GdAgOSe (space group P4/nmm) (+3% biaxial strain in the (001) plane) was studied in DFT-r2SCAN, where its net spin moment equals 1.75 μB/atom. Within DFT-HSE06, Lu₂VNiO₆ (space group R-3) (constrained to the La₂VNiO₆ lattice) is found to have a computed E_gap of 2.65 eV. C2H2N2S (space group Pnma) (at 8 GPa) was studied in r2SCAN+D3(BJ), where its density equals 2.043 g/cm³, its ⟨d_NN⟩ equals 1.187 Å, its minimum first-shell coordination distance d_min of H equals 1.010 Å, its maximum first-shell bond length around hydrogen equals 1.020 Å and its change in cell volume equals -28.47 %. Co₄Pt₅Cu (space group P4/mmm) (+1% equibiaxial strain in (001)) was studied in DFT-r2SCAN, where its net spin moment equals 1.02 μB/atom. NbFeIrNi (space group Pmmm) was studied in PBEsol+SOC, where its average DOS within approximately ±0.2 eV of the Fermi level equals 0.611 states/eV per atom, its largest local magnetic moment (spin contribution) equals 1.714 μB and its maximum absolute m_orb over all atomic sites equals 0.070 μB. Within SevenNet-l3i5+D3(BJ) (machine-learned potential), C₂₀H₁₀Cl₈O₄ (space group P-1) (remark: without LO-TO splitting) is found to have a highest optical phonon frequency at Γ of 3191 cm^-1. Within DFT-r2SCAN, RuRh₂Ga₃ (space group P4/mmm) is found to have a volume of 13.5 Å³/atom. Ti₂SnN (space group P6₃/mmc) (+2% equibiaxial strain in (0001)) was studied in N12, where its average DOS within approximately ±0.2 eV of the Fermi level equals 0.701 states/eV per atom, its strain energy per atom equals 9.418 meV/atom and its ⟨σ_∥⟩ (tension positive) equals 5.723 GPa. Ta₄Co₃Ir₃Al₆ (space group Fmm2) (Fmm2-ordered, unlike-pair fraction 50%) was studied in DFT-PBEsol, where its net spin moment equals 0.11 μB/atom. KLaRu2O6 (space group C2/m) was studied in DFT-PBEsol, where its formation energy per atom equals -1.54 eV atom⁻¹. Within r2SCAN+D3(BJ), Pt₂Se₃ (space group R-3m) is found to have a formation energy per atom of -0.41 eV atom⁻¹. CuO (space group R3m) was studied in PBEsol+DMFT, where its computed E_gap equals 3.12 eV. Al₅NPSb₃ (space group Cm) was studied in DFT-r2SCAN, where its volume equals 22.6 Å³/atom. Within DFT-PBEsol, Na₄Al₄As₃P (space group P1) is found to have a formation energy per atom of -0.42 eV atom⁻¹. MnPd₅ (space group Cmmm) was studied in MACE-MPA-0 (machine-learned potential), where its bulk modulus equals 142 GPa. Within DFT-PBEsol, BaCa₂Ag₂Ga₂ (space group R-3m) is found to have an average DOS within approximately ±0.2 eV of the Fermi level of 0.826 states/eV per atom. Within DFT-HSE06, Nb₄Ru₅Ag (space group C2/m) is found to have an average DOS within approximately ±0.2 eV of the Fermi level of 0.391 states/eV per atom. Within DFT-HSE06, La₂PdPtGa₄Al₈ (space group I4/mmm) is found to have a formation energy per atom of -0.76 eV atom⁻¹. krypton (space group Fm-3m) was studied in DFT-PBEsol (remark: doubtful), where its directional harmonic mean hole mass ⟨1/m_h*⟩⁻¹ equals 2.847 m₀. Sn₅STe₄ (space group Imm2) (at 8 GPa) was studied in DFT-PBEsol, where its cell parameter a equals 4.201 Å, its lattice constant b equals 29.62 Å, its cell parameter along the c axis equals 4.200 Å, its density equals 7.217 g/cm³, its ⟨d_NN⟩ equals 2.895 Å and its minimum first-shell coordination distance d_min of S equals 2.704 Å. Zn₃BeN₂O (space group P4/mmm) was studied in MACE-MPA-0 (machine-learned potential), where its formation energy per atom equals -0.43 eV atom⁻¹. Mo₇Pt (space group P4/mmm) was studied in DFT-PBEsol, where its formation energy per atom equals 0.06 eV atom⁻¹. Within optB88-vdW, Ni₃Au₂Ga₂ (space group R-3m) (remark: doubtful: it includes the strain energy of another functional's geometry) is found to have a formation energy per atom of -0.18 eV atom⁻¹. BaCaTaNbO₆ (space group F-43m) (constrained to the BaSrTaNbO₆ lattice) was studied in SCAN+rVV10, where its computed E_gap equals 0.00 eV. Within HLE16, MgIn₂CdCl₆ (space group R3) is found to have a direction-averaged optical dielectric constant of 3.189 and a mean long-wavelength refractive index of 1.786. Within DFT-HSE06, MgTaAu₆ (space group P4/mmm) is found to have a volume of 17.6 Å³/atom. Within PBEsol+SOC, U₂Pd₂Sn (space group P4/mbm) is found to have a computed E_gap of 0.00 eV. In the lab, it shows a band gap of 0 eV (a metal, no gap). Within DFT-HSE06, Ru2P2SeS (space group P-1) (P-1 order with 57% unlike pairs) is found to have a volume of 15.3 Å³/atom. Within DFT-r2SCAN, CdGaBiSe (space group R3m) is found to have a density of 6.412 g/cm³, a ⟨d_NN⟩ of 2.593 Å, a cell parameter a of 4.417 Å, a cell parameter along the c axis of 21.62 Å and an average distance from the Bi site to its 4 nearest neighbors of 2.753 Å. Pb₃ZnSSe₃ (space group Cm) was studied in DFT-PBEsol, where its Debye temperature (elastic) equals 154.3 K and its directional harmonic mean hole mass ⟨1/m_h*⟩⁻¹ equals 0.314 m₀. Within AM05, orthorhombic iron disilicide (-3% equibiaxial strain in (100)) is found to have a computed E_gap of 0.69 eV. When unstrained FeSi2 (beta (orthorhombic), Cmce) is measured, the band gap is 0.81 eV (single crystal, 70 K, optical transmission). Within PBEsol0, hafnium(IV) selenide (space group R-3m) is found to have a computed E_gap of 1.66 eV. When HfSe2 (P-3m1) is measured, the band gap is 1.1 eV.